Simulation summary

Formula, Space group, Case, Functional, Remark, Result, observed
ordered GaSe₀.₆₂₅S₀.₃₇₅, P3m1, -, r²SCAN+D3(BJ), -, theoretical width of the largest electronic gap close to E_F 1.466 eV; theoretical highest occupied to lowest unoccupied eigenvalue gap 1.466 eV, -
NbSiC₂, P3m1, -, revTPSS, -, average DOS within approximately ±0.4 eV of the Fermi level 0.287 states/eV per atom, -
Co₂GaAl₂, P3m1, "copper incorporated on the aluminum sublattice (6-fold site), 1 in every 12 substituted", GGA-PBEsol, -, average DOS within approximately ±0.4 eV of the Fermi level 0.747 states/eV per atom, -
Cd₂ZnTe₃, P3m1, -, GGA-PBE, -, atomic volume 34.0 Å3/atom, -
γ-InSe, R3m, -, PBEsol+D3(BJ), -, theoretical minimum direct band gap 0.218 eV, smallest direct gap 1.35 eV (rhombohedral)
TiIrSi2, Pmc21, "(110) surface, 8.9 Å film", GGA-PBE, -, average DOS within approximately ±0.2 eV of the Fermi level 0.456 states/eV per atom, -
ordered In₀.₅Ga₀.₅S, -, 2D sheet, HSE, -, valence band maximum below the vacuum level 6.87 eV, -
TiPdSi₂, Pmn2₁, -, GGA-PBE, -, average DOS within approximately ±0.4 eV of the Fermi level 0.449 states/eV per atom, -
Zr₈N₈Cl₆IBr, -, 2D sheet, HSE06@PBE, doubtful, CBM depth below vacuum 4.08 eV, -
ordered Ge₀.₅Si₀.₅O₂, C222₁, -, WC, doubtful: it includes the strain energy of another functional's geometry, ΔE_f -2.06 eV atom⁻¹, -
BiSbSe2Te, P2/m, -, r²SCAN+rVV10, -, theoretical energy band gap 0.48 eV, "BiSbSe2Te (tetradymite solid solution, R-3m): band gap 0.3 eV (77 K, scanning tunneling spectroscopy)"
ScBC, P6₃/mmc, "neutral boron vacancy, supercell size: 24 atoms", r²SCAN, -, average outward movement of the atoms coordinating the defect site 0.069 angstrom; maximum host-atom displacement Δr_max 0.091 angstrom, -
Ru₃Ir(100) slab, Imm2, 8.1 Å thin film, GGA-PBEsol, -, average DOS within approximately ±0.2 eV of the Fermi level 1.496 states/eV per atom, -
BaZrAl₄Si₂Ge₂, P2/m, -, vdW-DF-C09, -, ΔE_mix vs. P2/m BaZrAl₄Ge₄ and P2/m BaZrAl₄Si₄ 8.385 meV per atom, -
MgCuSn(110) slab, F4̄3m, 4.4 Å thin film, GGA-PBEsol, doubtful, average DOS within approximately ±0.2 eV of the Fermi level 0.524 states/eV per atom, -
Ti₂CN(101̄0) slab, R3̄m, 5.2 Å thin film, GGA-PBEsol, -, mean NN distance 1.944 angstrom; distance between the top and bottom atomic planes of the slab 4.179 angstrom; shortest interatomic distance 1.915 angstrom, -
β-Sn(001) slab, -, 6.3 Å thin film, r²SCAN, doubtful, average DOS within approximately ±0.2 eV of the Fermi level 0.549 states/eV per atom, -
ordered In₀.₂₅Ga₀.₇₅Se, Cm, -, rev-vdW-DF2, -, atomic volume 26.2 Å3/atom, -
ordered Ge₀.₅Si₂.₅N₄, Pm, "carbon incorporated on the nitrogen sublattice (site 3 of 8), 1 in every 16 substituted", HSE06@PBE, -, theoretical width of the largest electronic gap close to E_F 3.277 eV; theoretical highest occupied to lowest unoccupied eigenvalue gap 2.004 eV; maximum local spin moment 0.235 μB, -
CdPbSTe, R3m, "bismuth incorporated on the lead sublattice, 1 in every 7 substituted", WC, doubtful: it includes the strain energy of another functional's geometry, ΔE_sub 0.44 eV, -
ordered Sn₀.₅Ge₀.₅O₂(001) slab, P2₁/c, 5.1 Å thin film, HSE06@PBE, -, valence band maximum below the vacuum level 8.73 eV, -
SiC₃, Cc, -, GGA-PBE, -, ΔE_f 0.65 eV atom⁻¹, -
ordered Mg₀.₅Zn₀.₅Se, R3m, -, LDA, -, atomic volume 23.3 Å3/atom, -
B2NP, R3m, "Ge substituting for B (next to 1 N), 1 in 26", LAK, doubtful: it includes the strain energy of another functional's geometry, ΔE_sub 6.62 eV, -